First-principles data

crystal; space group; system; theory; remark; result; expt.
Al3GaN2As2; Fmm2, No. 42; -; DFT-PBE; -; "ρ_calc 4.181 g/cm3; ⟨dNN⟩ 2.108 Å; unit-cell parameter a 7.052 Å; lattice constant b 7.269 Å; lattice parameter c 10.18 Å; average nearest-neighbor distance at the 4-coordinate N site 2.030 Å"; -
YLuH6O6; P-6, No. 174; -; MACE-MPA-0 (machine-learned potential); -; atomic volume 8.6 Å^3/atom; -
W3TiSe5Te3; P3m1; -; LAK; -; DOS within ~0.4 eV of EF 0.244 states/eV per atom; -
TiZn2; Fd-3m, No. 227; -; DFT (r2SCAN); -; bulk modulus B0 119 GPa; -
NiAs2; Fm-3m, No. 225; uniaxial [110] strain of +1%; MACE-MPA-0 (machine-learned potential); -; "strain-induced change in total energy 0.248 meV atom⁻¹; uniaxial stress σ (positive in tension) 0.461 GPa"; -
Y4GaSb; R-3m, No. 166; -; optB88-vdW; -; DOS within ~0.2 eV of EF 0.962 states/eV per atom; -
Li6CdGa5; P3m1, No. 156; -; DFT-PBEsol; -; E_form -0.33 eV per atom; -
2H delafossite CuGaO2; -; under biaxial strain of +2% in the (0001) plane; DFT-PBE; without LO-TO splitting; highest phonon wavenumber at q = 0 (without LO–TO splitting) 708 cm⁻¹; unstrained CuGaO2 (rhombohedral delafossite, R-3m): highest zone-centre phonon 729 cm⁻¹ (Raman spectroscopy)
H4NF Ih; -; under biaxial strain of -1% in the (0001) plane; DFT (r2SCAN); -; "strain-induced change in total energy 0.198 meV atom⁻¹; average of the two in-plane principal stresses (tension taken as positive) -0.309 GPa"; -
GeSiCSn; R3m, No. 160; uniaxial [0001] strain of -1%; MACE-MPA-0 (machine-learned potential); -; atomic volume 18.8 Å^3/atom; -
Ge2N2O; Imm2, No. 44; uniaxial [010] strain of +3%; DFT-PBE; -; atomic volume 14.5 Å^3/atom; unstrained Ge2N2O (Cmc21): volume 13.68 Å³/atom (diffraction)
LiH; Fm-3m, No. 225; under biaxial strain of -1% in the (001) plane; RPBE; -; computed VBM–CBM gap 3.01 eV; -
2H-CuAlO2; P63/mmc; +1.2% biaxial strain in the (0001) plane; rigid-ion Morse (force field); -; "strain-induced change in total energy 3.321 meV atom⁻¹; average of the two in-plane principal stresses (tension taken as positive) 4.399 GPa"; -
Zr3SSe5; -; sheet; RPBE; -; valence band maximum below the vacuum level 5.60 eV; -
Sr2Ni2Al; Fdd2, No. 43; -; DFT-PBE; -; E_form -0.18 eV per atom; -
YNbO4; I-4m2, No. 119; -; DFT (r2SCAN); -; atomic volume 14.7 Å^3/atom; YNbO4 (C2/c): volume 12.36 Å³/atom (diffraction)